Formula; Space group; System; Functional; Remark; Result; experiment
Ca2GaPS5; Pnma, no. 62; spin-restricted; r²SCAN+rVV10; -; "shear modulus 17.5 GPa; E 45.4 GPa"; -
Li-Sc-Ga compound LiSc3Ga4; I4/mmm, no. 139; -; DFT-r2SCAN; -; heat of formation -0.6 eV/atom; -
Co-Ni compound Co5Ni; P-62m, no. 189; -; DFT-r2SCAN; -; computed Eg 0.0 eV; -
CuCd2InSe4 (copper cadmium indium selenide); I-42m, no. 121; -; AFQMC on cohesion (against r²SCAN+rVV10); -; change in cohesive energy on going from DFT to auxiliary-field QMC -0.13 eV/atom; -
RbAlF4 (rubidium aluminum fluoride); P4/mbm, no. 127; -; DFT-r2SCAN; -; average volume per atom 14 A^3/atom; volume 13.74 Å³/atom (diffraction)
monoclinic Ba2BiTaO6; -; light: sun, lifetime: 1, gap: G0W0, bands: semilocal; a photovoltaic cell's simulation (drift-diffusion, with G0W0's gap and AMSET on r²SCAN's bands); -; "solar cell efficiency 1.35 %; Voc under sunlight 2.41 V; short-circuit photocurrent normalised to incident solar power 6 mA/W; FF (solar illumination) 88 %"; -
cubic SrVO3; Pm-3m; -; r²SCAN+U; -; "calculated density 5.45 g/cm^3; energy relative to competing phases 12 meV per atom; density of states at the Fermi level 0.27 per eV per atom"; -
CaY2Te2Se2; P2/m; -; DFT-r2SCAN; -; "calculated density 4.71 g/cm^3; energy relative to competing phases 22 meV per atom; cohesive energy per atom 4.82 eV/atom"; -
Cu2MgSiSe4; Pmn21, no. 31; -; r²SCAN+rVV10; -; "shear modulus 25 GPa; E 67 GPa"; -
rhombohedral GeTe; -; -; DFT-HSE06; -; "computed minimum direct energy gap 0.98 eV; computed SOC-corrected band gap 0.70 eV"; optical gap 0.8 eV (crystalline, approximate absorption edge, probably Burstein-shifted above the true gap)
Hf-Ni-Al compound HfNi2Al5; I4/mmm, no. 139; -; DFT-r2SCAN; -; net magnetization 0.0 μB/atom; -
Hf4C3O; Cmmm, no. 65; -; DFT-r2SCAN; -; heat of formation -1.5 eV/atom; -
Sm3Mg2Al; P-3m1; -; DFT-r2SCAN; 4f moments left out; net magnetization 0.0 μB/atom; -
BaBe2(PO4)2; P-3m1, no. 164; -; DFT-r2SCAN; -; heat of formation -2.9 eV/atom; -
Mn5Ge (manganese germanide); P-1, no. 2; (102) face; DFT-r2SCAN; -; WF 4.3 eV; -
VReOF5·4H2O; P21; -; r²SCAN+U+rVV10; -; heat of formation -1.7 eV/atom; -
CuAl2-type FeGe2; -; -; DFT-r2SCAN; -; heat of formation 0.1 eV/atom; -
Ti-Ta-W compound Ti2Ta3W; P-1, no. 2; (10-3) face; DFT-r2SCAN; -; WF 4.7 eV; -
YFe2Ge2 (yttrium iron germanide); I4/mmm, no. 139; (103) face; DFT-r2SCAN; -; WF 4.0 eV; -
Ti2Si (titanium silicide); I4/mcm, no. 140; (112) face; DFT-r2SCAN; -; WF 3.7 eV; -
Fe5NiB2; I4/mcm; -; DFT-r2SCAN; -; "shear modulus 112 GPa; E 281 GPa"; -
Zn3Al2Te6 (zinc aluminum telluride); C2, no. 5; -; G0W0 with spin-orbit coupling; -; computed Eg 2.5 eV; -
ZrB; R-3m; -; DFT-r2SCAN; -; heat of formation -0.8 eV/atom; -
Cu2MgSiTe3S; Cm; -; DFT-HSE06; -; "computed minimum direct energy gap 1.78 eV; calculated density 4.85 g/cm^3; energy relative to competing phases 51 meV per atom"; -
CuCdGaS3 (copper cadmium gallium sulfide); Cm, no. 8; -; AFQMC on cohesion (against r²SCAN); -; change in cohesive energy on going from DFT to auxiliary-field QMC 0.06 eV/atom; -
InAl4Sb5 (indium aluminum antimonide); I-4, no. 82; -; r²SCAN+rVV10; -; "calculated density 4.58 g/cm^3; energy relative to competing phases 0 meV per atom; cohesive energy per atom 3.39 eV/atom"; -
ZrTiC (zirconium titanium carbide); Pmmn, no. 59; (001) face; DFT-r2SCAN; -; surface energy 1.9 J/m^2; -
Ti-Zn-Al compound Ti4Zn3Al; Pmmm, no. 47; j: 0.1, double counting: fixed, bands: pbesol, kelvin: 600; PBEsol+DMFT at 600 K with J = 0.1 eV and a fixed double counting, paramagnetic; -; "charge gap of the paramagnetic DMFT solution 0.0 eV; DFT+DMFT mass enhancement factor 1.23; linear specific-heat coefficient γ (DMFT, per f.u.) 23.1 mJ/(mol K²); DMFT long-time local moment along one axis in the paramagnetic state, maximum over sites 0.21 Bohr magnetons; largest equal-time local moment along one axis in DMFT 1.55 Bohr magnetons"; -
chalcopyrite GaAlAs2; -; -; r²SCAN+rVV10; -; bulk elastic modulus 76 GPa; -
As2TeSe2; P21/c, no. 14; -; diffusion Monte Carlo on cohesion (with LDA's fixed nodes); -; E_coh (DMC) 2.76 eV/atom; -
MgGa2SiN4; Pmn21, no. 31; -; DFT-r2SCAN; -; average volume per atom 11 A^3/atom; -
Hg3Bi4Sb2; P-1; -; r²SCAN+rVV10; -; "calculated density 10.08 g/cm^3; energy relative to competing phases 55 meV per atom; cohesive energy per atom 1.93 eV/atom; density of states at the Fermi level 0.28 per eV per atom"; -